Pd3Ta (Fmmm, #69); DFT (LDA); computed band gap 0.00 eV
IrAlLi2O4 (P2/m, #10), +2% biaxial strain in the (100) plane, other dimensions held; r2SCAN+SOC; computed band gap 1.91 eV
Ca4OS3 (Pmn2_1, #31), +3.6% shear strain between [100] and [010]; DFT-PBEsol; computed band gap 2.81 eV
Ir2FeMo (I-4m2, #119); PBEsol+DMFT; computed band gap 0.00 eV
AgCu2Ga (P4/mmm); DFT-HSE06 (remark: doubtful: it relaxed to a cell whose proportions differ from the given one's by over 8%); computed band gap 0.00 eV
Cs2SiAs2 (Ibam, #72); DFT-HSE06; computed band gap 1.79 eV
In4NP2As (R3m, #160); DFT-r2SCAN; computed band gap 0.00 eV
Ni3IrLu2 (R-3m, #166); DFT-r2SCAN; computed band gap 0.00 eV
Cd3BeTeS3 (R3m, #160); HSE12; computed band gap 2.34 eV
germanium oxide (Pnma, #62); evGW0@r2SCAN; computed band gap 5.99 eV; vs experimental value: GeO2 (rutile, P42/mnm): band gap 4.68 eV
TiKFrCl6 (F-43m, #216); optB86b-vdW; computed band gap 2.16 eV
rock-salt CaO (Fm-3m), +3% shear strain between [110] and [001]; DFT-HSE06; computed band gap 5.20 eV; vs experimental value: unstrained CaO (Fm-3m): band gap 7.0 eV
Zr2SnBaO6 (Imm2, #44); DFT-HSE06; computed band gap 3.62 eV
KAg3ZrSe4 (P-43m), +1.6% uniaxial strain along [110]; DFT-HSE06; computed band gap 2.09 eV
dicalcium cuprate (Immm, #71), -3% uniaxial strain along [100]; DFT-HSE06; computed band gap 0.00 eV; vs experimental value: unstrained Ca2CuO3 (Immm): band gap 1.7 eV (electron spectroscopy)
TaLaBa2O6 (R-3, #148), +2.4% uniaxial strain along [1-100], other dimensions held; ωB97X; computed band gap 10.11 eV
Cu3Au-type SnPd3, +2.4% biaxial strain in the (001) plane; vdW-DF2; computed band gap 0.00 eV
ordered GaP0.6As0.2Sb0.2 (R3m, #160); DFT-HSE06; computed band gap 0.58 eV
alpha-NaFeO2-type HfSrN2 (R-3m, #166); HSEsol; computed band gap 1.08 eV
Sc3In3Al2N8 (P2/m), -3% uniaxial strain along [010]; DFT-HSE06; computed band gap 3.06 eV
PtCu2 (Cmcm, #63); AM05; computed band gap 0.00 eV
SrSb2HfO6 (R3); DFT-HSE06; computed band gap 4.65 eV
LaSc5O9 (Cm), -2.4% uniaxial strain along [010]; DFT-HSE06; computed band gap 4.62 eV
Zr3WSi3Ge (Pm, #6), on the lattice of WTi3Si3Ge; DFT-HSE06; computed band gap 0.00 eV